Computed values

Within r2SCAN, NbGe (Immm) (+1.5% uniaxial strain along [100]) is found to have a DOS within ~0.2 eV of EF of 0.266 states/eV per atom, a mean carrier speed at the Fermi energy of 3.492 10⁵ m/s, a strain-induced change in total energy of 1.760 meV/atom and a tension-positive uniaxial stress of 2.293 GPa.

Ca2IrO4 (I4/mmm) was studied in r2SCAN, where its reflectivity at 589 nm equals 10.78 %, its optical constant n at 589 nm equals 1.958, its optical constant k at λ = 589 nm equals 0.167, its optical constant n at 193 nm equals 2.767 and its optical constant k at λ = 193 nm equals 1.041.

AsO6SbSr (P312) was studied in PBEsol, where its theoretical E_gap equals 3.08 eV.

CoF6Ga (R-3) (2.5 GPa) was studied in PBEsol, where its V/N equals 11.2 Å³/atom.

Within PET-MAD-S 1.6 (machine-learned potential), AgAlMo3Ru3 (Pmm2) is found to have an isotropic shear modulus μ (Hill approximation) of 73.70 GPa, a Hill Young's modulus EH of 197.5 GPa, a Poisson's ratio (Hill) of 0.340, a longitudinal sound speed in the polycrystalline material of 5.492 km s⁻¹, a polycrystalline shear wave velocity of 2.704 km s⁻¹ and a Debye temperature ΘD from the average sound velocity of 367.0 K.

magnesium diphosphate (Mg2P2O7) (P2_1/c) (at the lattice parameters of Fe2P2O7) was studied in r2SCAN, where its average electron effective mass equals 0.46 m₀.

brannerite-type zinc metavanadate (+2% [001] uniaxial strain) was studied in mBJ, where its theoretical E_gap equals 2.77 eV. Measurements on unstrained ZnV2O6 (C2/m) find a band gap of 2.09 eV (powder, diffuse reflectance).

As3PRu2 (Pm) (+1.2% (001) biaxial strain) was studied in HSE06, where its theoretical E_gap equals 0.84 eV.

Within WC, Co2CrGe (P4/mmm) (remark: doubtful: the smearing may have much effect on the result) is found to have a net magnetic moment μ of 0.99 μ_B/atom.

Co4FeMn3 (I4/mmm) was studied in MACE-MPA-0 (machine-learned potential), where its Debye temperature ΘD from the average sound velocity equals 436.6 K.

Mo2Re2TaTi (Imm2) was studied in PBEsol, where its V/N equals 16.3 Å³/atom.

Pb5SnS5Se (P3m1) was studied in MACE-MPA-0 (machine-learned potential) (remark: without LO-TO splitting), where its highest optical phonon frequency at Γ equals 253 cm⁻¹.